{"compound": "lithium yttrium tantalum oxide (Li4YTaO6)", "space_group": "No. 5", "method": "SevenNet-0 (machine-learned potential)", "V/N [Å³ per atom]": 10.5}
{"compound": "CdZnSSe", "space_group": "No. 160", "method": "LDA", "V/N [Å³ per atom]": 22.8}
{"compound": "EuGaO3", "space_group": "C2/m", "system": "-1.6% uniaxial strain along [100]", "method": "PET-OMat-S (machine-learned potential)", "V/N [Å³ per atom]": 14.3}
{"compound": "cubic aluminum phosphide", "method": "PBE", "V/N [Å³ per atom]": 21.1}
{"compound": "Ge7Sn", "space_group": "P3m1", "method": "PBEsol", "V/N [Å³ per atom]": 24.3}
{"compound": "HgTiNSb", "space_group": "No. 156", "method": "CHGNet 0.3.0 (machine-learned potential)", "V/N [Å³ per atom]": 24.1}
{"compound": "InGaAlP3", "space_group": "Cm", "system": "+0.75% biaxial strain in the (100) plane", "method": "PBE", "V/N [Å³ per atom]": 22.8}
{"compound": "gold indium selenide (AuInSe2)", "space_group": "No. 156", "method": "MACE-MPA-0 (machine-learned potential)", "V/N [Å³ per atom]": 30.0}
{"compound": "Al", "space_group": "Fm-3m", "method": "PET-MAD-S 1.6 (machine-learned potential)", "V/N [Å³ per atom]": 15.9, "measured": "volume 16.41 Å³/atom (diffraction)"}
{"compound": "NbSiC2", "space_group": "No. 186", "method": "PET-OMAD-S (machine-learned potential)", "V/N [Å³ per atom]": 12.2}
{"compound": "Mg6WTeO12", "space_group": "No. 148", "method": "SevenNet-l3i5 (machine-learned potential)", "V/N [Å³ per atom]": 11.4}
{"compound": "In7PAs6", "space_group": "No. 160", "method": "PBE", "V/N [Å³ per atom]": 29.1}
{"compound": "molybdenum iron boride (MoFe2B4)", "space_group": "No. 71", "method": "PBE", "V/N [Å³ per atom]": 8.3, "measured": "volume 8.47 Å³/atom (diffraction)"}
{"compound": "α-zirconium", "space_group": "No. 194", "system": "-2.4% biaxial strain in the (0001) plane", "method": "PET-MAD-S 1.6 (machine-learned potential)", "V/N [Å³ per atom]": 22.8, "measured": "unstrained Zr (P63/mmc): volume 23.28 Å³/atom (diffraction)"}
{"compound": "rhombohedral aluminum carbide", "system": "+2.4% uniaxial strain along [1-100]", "method": "MACE-MPA-0 (machine-learned potential)", "V/N [Å³ per atom]": 11.8, "measured": "unstrained Al4C3 (R-3m): volume 11.42 Å³/atom (diffraction)"}
{"compound": "zirconium trichloride (ZrCl3)", "space_group": "No. 193", "system": "-0.8% biaxial strain in the (0001) plane", "method": "r2SCAN+D3(BJ)", "V/N [Å³ per atom]": 25.8, "measured": "unstrained ZrCl3 (C2/m): volume 40.84 Å³/atom (diffraction)"}
{"compound": "lanthanum yttrium gallium oxide (LaYGa2O6)", "space_group": "No. 123", "system": "at 2 GPa", "method": "PET-OMat-S (machine-learned potential)", "V/N [Å³ per atom]": 11.5}
{"compound": "Pb5STe4", "space_group": "No. 139", "system": "+1.5% biaxial strain in the (001) plane", "method": "PBE", "V/N [Å³ per atom]": 34.8}
{"compound": "Sc2Zr2O7", "space_group": "Fd-3m", "method": "r2SCAN+D3(BJ)", "V/N [Å³ per atom]": 12.0}
{"compound": "iron nickel silicide (FeNi3Si8)", "space_group": "No. 65", "method": "GFN1-xTB (tight binding)", "V/N [Å³ per atom]": 14.6}
{"compound": "indium aluminum oxide (InAlO3)", "space_group": "No. 160", "method": "PBE+D3(BJ)", "V/N [Å³ per atom]": 12.0}
{"compound": "rutile vanadium dioxide", "system": "started as rutile", "method": "SevenNet-l3i5 (machine-learned potential)", "remark": "doubtful: it relaxed to a cell whose proportions differ from the given one's by over 8%", "V/N [Å³ per atom]": 10.3, "measured": "volume 9.77 Å³/atom (diffraction)"}
{"compound": "tetragonal InTe", "space_group": "I4/mcm", "method": "PBE", "V/N [Å³ per atom]": 33.4, "measured": "InTe (Fm-3m): volume 29.22 Å³/atom (diffraction)"}
{"compound": "B1 erbium monosulfide", "method": "PBE", "remark": "not the ground state", "V/N [Å³ per atom]": 21.6, "measured": "volume 20.15 Å³/atom (diffraction)"}
{"compound": "In4NSb3", "space_group": "No. 38", "method": "PET-OMat-S (machine-learned potential)", "V/N [Å³ per atom]": 30.5}
{"compound": "magnesium zinc oxide (MgZnO2)", "space_group": "No. 156", "system": "-1.5% biaxial strain in the (0001) plane", "method": "WC", "V/N [Å³ per atom]": 11.7}
{"compound": "potassium magnesium lutetium hydride (KMgLuH6)", "space_group": "No. 156", "method": "SevenNet-0 (machine-learned potential)", "remark": "doubtful: it relaxed to a cell whose proportions differ from the given one's by over 8%", "V/N [Å³ per atom]": 10.6}
{"compound": "Ba2LaSbO6", "space_group": "No. 148", "system": "-1% biaxial strain in the (0001) plane", "method": "r²SCAN", "V/N [Å³ per atom]": 16.0}
{"compound": "titanium tin selenide (TiSn2Se6)", "space_group": "No. 12", "system": "-0.5% uniaxial strain along [010]", "method": "PBE+D3(BJ)", "V/N [Å³ per atom]": 23.9}
{"compound": "Ge5Si9", "space_group": "No. 160", "system": "-1.5% biaxial strain in the (0001) plane", "method": "Tersoff (force field)", "V/N [Å³ per atom]": 20.4}
{"compound": "NaBaTiBiO6", "space_group": "No. 216", "method": "PBE", "V/N [Å³ per atom]": 13.7}
{"compound": "NaLiLa2Hf4O12", "space_group": "No. 1", "method": "PBEsol", "V/N [Å³ per atom]": 12.9}